DFT results

Q: What does HSE give for KBrO4 in I41/a?
A: The theoretical band gap is 5.59 eV.

Task: estimate the r²SCAN+U result for Mn5H2F8 in Pmn21, orthorhombic.
Answer: density 3.78 g/cm³ and energy above competing phases 23 meV/atom

Q: What does GGA-PBE give for CrNi in P4/mmm?
A: The formation energy is 0.01 eV/atom.

Task: estimate the HSE result for Sr2CrNbO6 in Fm-3m.
Answer: formation energy -2.91 eV/atom

Q: What does r²SCAN give for Nb3N2 (niobium nitride) in R-3c, rhombohedral?
A: The density is 8.20 g/cm³, the energy above competing phases is 34 meV/atom, the cohesive energy is 6.91 eV/atom and the states at Fermi level is 0.51 per eV per atom.

Task: estimate the r²SCAN+rVV10 result for BaBe(OH)4 in I41/a, tetragonal.
Answer: theoretical band gap 5.28 eV

Q: What does r²SCAN give for the Sr-Ni compound SrNi in P63/mmc, hexagonal?
A: The volume is 29.8 Å³/atom.

Task: estimate the HSE result for TlZn2GaTe4 (thallium zinc gallium telluride) in Ama2, orthorhombic.
Answer: theoretical band gap 2.21 eV

Q: What does r²SCAN+U+rVV10 give for WBr2F in Cmcm, orthorhombic?
A: The volume is 25.6 Å³/atom.

Q: What does r²SCAN+U give for BeMn2O4 (beryllium manganese oxide) in P21/c, monoclinic?
A: The net magnetic moment is 0.00 μB/atom.

Task: estimate the r²SCAN result for Nb2FeCoB2 (niobium iron cobalt boride) in Pmc21, orthorhombic.
Answer: theoretical band gap 0.00 eV

Q: What does r²SCAN+rVV10 give for Ba4SbCl5 in Immm, orthorhombic?
A: The net magnetic moment is 0.00 μB/atom.

Task: estimate the r²SCAN+U result for antifluorite K2O.
Answer: density 2.43 g/cm³
Measurements on it find a density of 2.35 g/cm³ (cubic, 298 K).

Q: What does r²SCAN+rVV10 give for CsPbO(CO3) in Cm?
A: The theoretical least direct gap is 2.16 eV.

Q: What does an independent-particle absorption spectrum (r²SCAN, shifted to HSE06's gap) give for LaCu2BS4 in I-42m, tetragonal (gap: HSE06, wavelength: 589, thickness: 500)?
A: The theoretical height of the onset of absorption above the band gap is 0.88 eV, the spread of the onset of absorption between polarisations is 0.06 eV, the absorption coefficient at 589 nm is 0.22 per μm and the limiting solar efficiency of a film 500 nm thick is 11.0 %.

Task: estimate the HSE result for CaIn2Se4 (calcium indium selenide) in R-3m, rhombohedral.
Answer: formation energy -1.07 eV/atom

Task: estimate the r²SCAN result for the Co-Pd-Pt compound Co6PdPt in Fm-3m, cubic.
Answer: volume 12.1 Å³/atom

Q: What does HSE give for Mg3SiS4Br2 in I41/amd?
A: The theoretical band gap is 3.01 eV.

Task: estimate the GGA-PBE result for cubic Li3Sb.
Answer: volume 17.6 Å³/atom
As measured, it has a volume of 17.64 Å³/atom (diffraction).

Task: estimate the r²SCAN+rVV10 result for LiAlTe2 (lithium aluminum telluride) in P21/c, monoclinic.
Answer: net magnetic moment 0.00 μB/atom

Q: What does GGA-PBE give for the K-Pb compound KPb2 in P63/mmc, hexagonal?
A: The net magnetic moment is 0.00 μB/atom.

Task: estimate the r²SCAN result for the Ni-Mn-Al compound Ni2MnAl in I4/mmm, tetragonal.
Answer: net magnetic moment 1.21 μB/atom

Task: estimate the r²SCAN+U result for NaFe2OCl5 in P1, triclinic.
Answer: formation energy -1.35 eV/atom

Task: estimate the r²SCAN result for Ti6BeAs2 in P-62m.
Answer: shear modulus 95 GPa and Young's modulus 232 GPa

Q: What does HSE give for K2TiS3 (potassium titanium sulfide) in Cmcm, orthorhombic?
A: The theoretical band gap is 2.10 eV.

Task: estimate the r²SCAN result for LuW5B4 in Pmmm.
Answer: volume 12.0 Å³/atom

Q: What does r²SCAN give for the Li-Rh-Zn compound LiRhZn2 in Fm-3m, cubic?
A: The volume is 13.2 Å³/atom.

Q: What does spin-polarised G₀W₀@HSE06 give for Co2F3 (cobalt fluoride) in R-3c, rhombohedral (start: HSE06)?
A: The margin from the conduction edge up to the lowest empty d level by G0W0 from HSE06 is 1.50 eV.

Task: estimate the GGA-PBE result for SrMg2As2 in P-3m1.
Answer: density 3.73 g/cm³, energy above competing phases -127 meV/atom and cohesive energy 3.08 eV/atom

Task: estimate the r²SCAN result for GdFe4Zn2Al6 in Immm.
Answer: net magnetic moment 0.08 μB/atom

Task: estimate the r²SCAN+rVV10 result for β-SbBr3.
Answer: formation energy -0.66 eV/atom
Experimentally, SbBr3 (phase not stated) has a formation enthalpy of -62 kcal/mol (298 K).

Q: What does r²SCAN+U give for Ba3CoO4 in C2/c?
A: The net magnetic moment is 0.38 μB/atom.